First-principles data

Cl2La2P2Sr [Cc]; PET-MAD-S 1.6 (machine-learned potential); bulk modulus 41 GPa
AlAsGa2P2 [P3m1]; PET-OMat-S (machine-learned potential); bulk modulus 72 GPa
HfGeO4 [P-421m]; GGA-PBEsol; bulk modulus 223 GPa; vs expt.: HfGeO4 (I41/a): bulk modulus = 242 GPa (high-pressure angle-dispersive powder X-ray diffraction)
O2Zr [P42/nmc]; r2SCAN meta-GGA; bulk modulus 190 GPa; vs expt.: O2Zr (P21/c): bulk modulus = 159 GPa (powder, 298 K, synchrotron X-ray diffraction under hydrostatic pressure)
Pb2CGe [R3m]; PET-MAD-S 1.6 (machine-learned potential); bulk modulus 54 GPa
C2HfW3 [P63/mmc]; PET-OMAD-S (machine-learned potential) (remark: doubtful: the cell is unstable against strain in DFT); bulk modulus 235 GPa
AuCoSn2 [Pmma]; PET-OMat-S (machine-learned potential); bulk modulus 90 GPa
MoNbRu4Ti2 [Pmmm]; PET-MAD-S 1.6 (machine-learned potential); bulk modulus 182 GPa